Calculated properties

anatase titanium dioxide
functional: LDA
lattice constant a: 3.747 Å
lattice constant c: 9.466 Å
density: 3.991 g/cm³
mean distance to the nearest neighbour: 1.915 Å
shortest distance between two atoms: 1.915 Å
measured: a = 3.785, c = 9.514 Å (anatase), density 3.89 g/cm³ (anatase)

monoclinic Ru₂Sb₂TeS [P2₁, No. 4]
functional: PBE
lattice constant a: 6.481 Å
lattice constant b: 6.416 Å
lattice constant c: 6.523 Å
density: 8.060 g/cm³
mean distance to the nearest neighbour: 2.510 Å
β of the conventional cell: 113.1 °

monoclinic SnBiSbTe₄ [P2₁/m, No. 11]
functional: rev-vdW-DF2
lattice constant a: 7.642 Å
lattice constant b: 4.403 Å
lattice constant c: 14.14 Å
density: 6.811 g/cm³
mean distance to the nearest neighbour: 3.074 Å
β of the conventional cell: 100.4 °

LiBaBi [P-62m]
functional: PBE
lattice constant a: 8.380 Å
lattice constant c: 5.074 Å
density: 5.703 g/cm³
mean distance to the nearest neighbour: 3.338 Å
shortest distance between two atoms: 3.219 Å

trigonal Cd₃SeTe₂ [P3m1, No. 156], phosphorus on the selenium site (site 2 of 2), 1 in 6
functional: r2SCAN
lattice constant a: 4.503 Å
lattice constant c: 22.41 Å
mean distance from the doped site to its 4 nearest neighbours: 2.526 Å
change in volume per atom: -0.899 %

hexagonal silica (SiO₂) [P6₃22, No. 182], boron on the silicon site, 1 in 12
functional: PBEsol
lattice constant a: 4.992 Å
lattice constant c: 8.499 Å
mean distance from the doped site to its 4 nearest neighbours: 1.452 Å
change in volume per atom: -3.781 %

germanium telluride (GeTe), 2D slab
functional: PBE
lattice constant a: 4.246 Å
lattice constant b: 4.373 Å
mean distance to the nearest neighbour: 2.732 Å
height between the outermost atoms: 3.031 Å
mean distance from Te to its 3 nearest neighbours: 2.831 Å

hexagonal MoPI [P6₃mc, No. 186]
functional: PBE+D3(BJ)
lattice constant a: 3.335 Å
lattice constant c: 12.39 Å
density: 7.062 g/cm³
mean distance to the nearest neighbour: 2.548 Å
mean spacing of the layers: 6.195 Å

TaNbCN [P3m1], Zr substituting for Nb, 11.1% Zr
functional: r2SCAN
lattice constant a: 3.038 Å
lattice constant c: 5.491 Å
mean distance from the doped site to its 6 nearest neighbours: 2.276 Å
change in volume per atom: 0.759 %

monoclinic Ga₂Al₃Sb₄As [Cm, No. 8]
functional: PBE
lattice constant a: 7.527 Å
lattice constant b: 4.346 Å
lattice constant c: 17.87 Å

trigonal Ba₃Zr₂HfO₉ [P-3m1, No. 164]
functional: PBE
lattice constant a: 5.963 Å
lattice constant c: 7.303 Å

hexagonal CaIn₂ [P6₃/mmc, No. 194], gallium on the indium site, under -2.4% of biaxial strain in the (0001) plane, 6.25% Ga
functional: PBEsol
lattice constant a: 4.742 Å
lattice constant c: 7.674 Å
mean distance from the doped site to its 7 nearest neighbours: 2.933 Å
change in volume per atom: -0.656 %

TaWS2Se2 [P3m1]
functional: r2SCAN+D3(BJ)
lattice constant a: 3.310 Å
lattice constant c: 12.64 Å

monoclinic In₄Te₂SeS [Pm, No. 6]
functional: PBE+D3(BJ)
lattice constant a: 7.152 Å
lattice constant b: 4.133 Å
lattice constant c: 8.709 Å
density: 5.535 g/cm³
mean distance to the nearest neighbour: 2.704 Å
β of the conventional cell: 105.8 °

AlTaO4 [P2/c]
functional: PBEsol
lattice constant a: 4.528 Å
lattice constant b: 5.453 Å
lattice constant c: 4.883 Å

monoclinic MgCdZnO₃ [Cm, No. 8], silver on the cadmium site (site 1 of 2), 16.7% Ag
functional: r2SCAN
lattice constant a: 12.35 Å
lattice constant b: 3.315 Å
lattice constant c: 8.031 Å
mean distance from the doped site to its 4 nearest neighbours: 2.188 Å
change in volume per atom: -0.527 %

trigonal WVS₂Se₂ [P3m1, No. 156], arsenic on the sulfur site (next to 3 W), 12.5% As
functional: PBE+D3(BJ)
lattice constant a: 3.231 Å
lattice constant c: 12.04 Å
mean distance from the doped site to its 3 nearest neighbours: 2.533 Å
change in volume per atom: -0.141 %

tetragonal CsAgO [I4/mmm, No. 139], chlorine on the oxygen site, 1 in 12
functional: PBEsol
lattice constant a: 10.25 Å
lattice constant c: 6.192 Å
mean distance from the doped site to its 2 nearest neighbours: 2.361 Å
change in volume per atom: 3.176 %

Ta2NbC3 [C2/m], P substituting for C (site 2 of 2), 1 in 15
functional: PBEsol
lattice constant a: 5.495 Å
lattice constant b: 9.522 Å
lattice constant c: 3.172 Å
mean distance from the doped site to its 6 nearest neighbours: 2.415 Å
change in volume per atom: 2.995 %

orthorhombic PZO (PbZrO₃) [Amm2, No. 38]
functional: PBE
lattice constant a: 4.163 Å
lattice constant b: 5.925 Å
lattice constant c: 6.082 Å
density: 7.670 g/cm³
mean distance to the nearest neighbour: 2.110 Å
mean distance from Zr to its 6 nearest neighbours: 2.124 Å
measured: a = 4.134, b = 5.89, c = 5.897 Å (diffraction, on the paper's own axes); PbZrO3 (Pbam): density 8.3 g/cm³

tetragonal diiron boride (Fe₂B) [I4/mcm, No. 140]
functional: PBEsol
lattice constant a: 4.984 Å
lattice constant c: 4.156 Å
measured: a = 5.109 Å (tetragonal)

tetragonal InAl₂AsSb₂ [I-4m2, No. 119]
functional: LDA
lattice constant a: 4.304 Å
lattice constant c: 18.16 Å

TaW2Mo2C5 [P3m1], V substituting for W (site 1 of 2), 1 in 8
functional: PBEsol
lattice constant a: 2.912 Å
lattice constant c: 14.11 Å
mean distance from the doped site to its 6 nearest neighbours: 2.166 Å
change in volume per atom: -0.573 %

2H-gallium(II) sulfide, under +1% of biaxial strain in the (0001) plane
functional: PBE+D3(BJ)
lattice constant a: 3.642 Å
lattice constant c: 15.40 Å
measured: unstrained GaS (2H hexagonal (beta), P63/mmc): a = 3.587, c = 15.504 Å (X-ray diffraction)